Computed values

Ga4ScAlN6 (space group Cm), -2.4% uniaxial strain along [001] by r²SCAN+D3(BJ)-ATM -> electron effective mass 0.24 m_e
B1 BeO by DFT-PBE -> density 3.436 g/cm³, mean distance to the nearest neighbour 1.822 Å, lattice constant a 3.643 Å, shortest distance from Be to another atom 1.822 Å [expt.: BeO (P63mc): density 3.03 g/cm³ (293 K)]
In3AlGaN5 (space group Cm) by PBE+D4 (remark: doubtful: it includes the strain energy of another functional's geometry) -> formation energy -0.38 eV/atom
Ti2ZrPb3O9 (space group Pmm2), -2% biaxial strain in the (100) plane by DFT-r2SCAN -> volume 13.2 Å³/atom
ordered CdS0.5Se0.5 (space group P3m1), +1% uniaxial strain along [11-20] by PET-MAD-S 1.6 (machine-learned potential) -> volume 27.1 Å³/atom
InTlMg2H6 (space group P4/mmm) by PET-OMat-S (machine-learned potential) -> volume 13.0 Å³/atom
Cu3TaTe3Se (space group R3m), +1.2% biaxial strain in the (10-10) plane by DFT-PBEsol -> computed smallest direct gap 1.559 eV
ordered Ta0.5Nb0.5SSe (space group P-6m2) by PBE+D3(BJ) -> density of states within about 0.2 eV of the Fermi level 0.856 states/eV per atom
HgMn2Te3 (space group I-4m2), spins ferromagnetic by DFT-r2SCAN -> computed band gap 0.48 eV
Sc3GaO6 (space group R3) by DFT (LDA) -> electron effective mass 1.69 m_e
OsZnSrO4 (space group I4mm), at 1.5 GPa by DFT-PBE -> density of states within about 0.2 eV of the Fermi level 0.423 states/eV per atom
In2AlP2As (space group P3m1) by DFT-PBEsol -> shear modulus (Hill average) 33.24 GPa, Young's modulus (Hill average) 85.74 GPa, elastic constant C11 118.6 GPa, elastic constant C12 45.37 GPa, elastic constant C13 38.43 GPa
ordered Ta0.8Nb0.2C (space group P-6m2), on the lattice of Ta4NbN5 by DFT-PBEsol -> mean distance to the nearest neighbour 2.215 Å, mean distance from the C site to its 6 nearest neighbours 2.216 Å
ordered Sn0.5Ge0.5N (space group P21/c) by DFT-PBE -> volume 17.0 Å³/atom
NbHfN2 (space group P-6m2), at 10 GPa by DFT-PBEsol -> volume 10.5 Å³/atom
B2 AgLi by r²SCAN+rVV10 -> volume 15.1 Å³/atom [expt.: volume 15.90 Å³/atom (diffraction)]
NiPtTl4H4 (space group P4/mmm) by MACE-MPA-0 (machine-learned potential) -> formation energy 0.12 eV/atom
NaS (space group Pm-3m) by DFT-PBEsol -> volume 18.8 Å³/atom [expt.: NaS (R-3m): volume 26.23 Å³/atom (diffraction)]
HgNaCl3 (space group Pm-3m) by TPSS (remark: doubtful: it includes the strain energy of another functional's geometry) -> formation energy -0.93 eV/atom
Al7CoW4 (space group Imm2) by EAM (force field) (remark: doubtful: it relaxed to a cell whose proportions differ from the given one's by over 8%) -> bulk modulus 91 GPa
Ru5Mn9La2 (space group I-42m) by DFT-PBE -> largest spin moment on one atom 3.580 μB
Cu4Ag2Ni (space group I4mm), at 4 GPa by DFT-PBEsol -> lattice constant a 2.744 Å, lattice constant c 23.08 Å, density 10.10 g/cm³, mean distance to the nearest neighbour 2.488 Å, shortest distance from Ni to its first shell of neighbours 2.408 Å, longest distance from Ni to its first shell of neighbours 2.410 Å
ordered Ta0.5Nb0.5C (space group P-6m2), +1.6% biaxial strain in the (0001) plane by DFT-PBE -> density of states within about 0.2 eV of the Fermi level 0.447 states/eV per atom, mean Fermi velocity 6.124 10⁵ m/s, energy relative to the unstrained cell 11.07 meV/atom, mean in-plane stress, positive in tension 8.039 GPa
ordered PbZr0.5Hf0.5O3 (space group P4mm) by RPBE -> hole mass (harmonic mean over directions) 0.661 m_e, energy relative to the P4/mmm structure -30.64 meV/atom
V2WNbS8 (space group P-6m2), spins alternating (0001) planes by PBE+D3(BJ) -> volume 17.3 Å³/atom
10H-ZnS (space group P63mc), started as P63mc by DFT-r2SCAN -> computed smallest direct gap 2.733 eV [expt.: ZnS (sphalerite, F-43m): band gap 3.6 eV (at Γ)]
Zn2CdSe3 (space group P3m1), P3m1 order with 17% unlike pairs by MACE-MPA-0+D3(BJ) (machine-learned potential) -> formation energy -0.63 eV/atom
tetragonal HfO2 by DFT (LDA) (remark: doubtful: it includes the strain energy of another functional's geometry) -> energy relative to the Pca21 structure 21.70 meV/atom
ZrK4CO6 (space group Imm2) by B3LYP -> computed smallest direct gap 5.268 eV
NbPb2ScO6 (space group Pmm2) by MACE-MPA-0 (machine-learned potential) (remark: without LO-TO splitting) -> highest zone-center phonon 708 cm-1
ZrNCl, 2D sheet, +2.4% biaxial strain in its plane by DFT-PBEsol -> ionization potential 6.61 eV
Ag6CTe (space group P-6m2) by DFT-PBE -> density of states within about 0.2 eV of the Fermi level 0.270 states/eV per atom